DFT results

PET-OMAD-S (machine-learned potential) run on Hf7AlC2N2 (Pmm2) finished: atomic volume = 15 Å³ per atom
SevenNet-0 (machine-learned potential) run on AuSb2U (P4/nmm, no. 129), under biaxial strain of +3% in the (001) plane finished: atomic volume = 24 Å³ per atom
DFT (PBEsol) run on Cu2HfMnS4 (I-42m, no. 121) finished: magnetic moment = 0.0 μ_B/atom
LAK run on MnO3Ti-II finished: calculated Eg = 1.8 eV
MACE-MPA-0 (machine-learned potential) run on CdHgS4Sn2 (I-42m, no. 121) finished: C11 = 39.97 GPa, C12 = 34.77 GPa, C13 = 35.28 GPa, C33 = 44.81 GPa, C44 = -36.27 GPa
DFT (PBEsol) run on CuF6Zr (P2_1/c, no. 14) finished: formation energy = -2.7 eV per atom
SevenNet-0+D3(BJ) (machine-learned potential) run on Al4Ga4S4SeTe3 (P3m1, no. 156), ε_[11-20] = -1.5%, uniaxial finished: strain-induced change in total energy = 0.791 meV/atom, σ (uniaxial, tension positive) = -0.695 GPa
HSE06 hybrid DFT run on BrCdCl2Rb (P4/mmm, no. 123) finished: bulk modulus B0 = 31 GPa
DFT (PBEsol) run on MgSnBi2 (P4/mmm) finished: formation energy = 0.0 eV per atom
r2SCAN meta-GGA run on HgMg4PbSe4Te2 (Cm, no. 8), under biaxial strain of -1.5% in the (010) plane finished: atomic volume = 30 Å³ per atom
optB86b-vdW run on Y3AlO6 (Cmc21), at 9 GPa (remark: doubtful: it includes the strain energy of another functional's geometry) finished: enthalpy with the R3 phase taken as zero = -86.06 meV/atom
MACE-MPA-0 (machine-learned potential) run on As2FeN2SnTh2 (P-4m2, no. 115) finished: lowest zone-center optical phonon frequency (negative if imaginary) = -32.09 cm⁻¹
r2SCAN meta-GGA run on Fe4GaIr2Ru2Ti4Zn3 (Fmm2, no. 42), pressure: 4 GPa finished: magnetic moment = 0.3 μ_B/atom
DFT (PBEsol) run on Mg2N3Ta (C2/c, no. 15) finished: mh* (harmonic average over directions) = 0.589 m_0, VRH shear modulus G = 73.27 GPa, Hill-averaged Young's modulus = 190.0 GPa, isotropic Poisson ratio (VRH) = 0.296, isotropic aggregate VP = 6.413 km s⁻¹
LAK run on Mo2Se3Te (P3m1, no. 156) finished: calculated Eg = 0.8 eV [measured: Mo2Se3Te (alloy, P63/mmc): optical gap = 1.42 eV (1 layer, photoluminescence peak)]
MN12-SX run on PdTa (P4/nmm, no. 129) finished: calculated Eg = 0.0 eV
CAM-B3LYP run on Al3AsInSb3 (P3m1, no. 156), under biaxial strain of +1% in the (11-20) plane finished: calculated minimum vertical band gap = 2.772 eV, strain-induced change in total energy = 1.534 meV/atom, mean in-plane normal stress in the tension-positive convention = 1.244 GPa
r2SCAN meta-GGA run on Ru2Al3 (I4/mmm), +1.5% uniaxial strain along [100], other dimensions held (remark: doubtful: the average over energy may be far from the value at the Fermi level itself, and can even change the other way) finished: near-Fermi-level density of states (DOS, window half-width ≈ 0.2 eV) = 0.231 states/eV per atom
DFT (PBEsol) run on Co3Y4Zn (Pmm2, no. 25), under biaxial strain of +0.5% in the (010) plane finished: magnetic moment = 0.1 μ_B/atom
PET-OMAD-S (machine-learned potential) run on AlNi2PtSc4 (R-3m, no. 166), under biaxial strain of -1.5% in the (0001) plane finished: atomic volume = 17 Å³ per atom
PET-OMAD-S (machine-learned potential) run on Ge3Hf2Zr2 (C2/m, no. 12) finished: atomic volume = 21 Å³ per atom
DFT (PBEsol) run on Cr3Si-type Mo3Si, under biaxial strain of -3% in the (001) plane (remark: doubtful) finished: near-Fermi-level density of states (DOS, window half-width ≈ 0.2 eV) = 0.481 states/eV per atom
r2SCAN+D3(BJ) run on Hg3Pt3Sc2Zr (Amm2, no. 38) finished: atomic volume = 19 Å³ per atom
PET-OMAD-S (machine-learned potential) run on W2IrRh3Al2 (Amm2) finished: E − E(I4mm ordering) = 1.011 meV/atom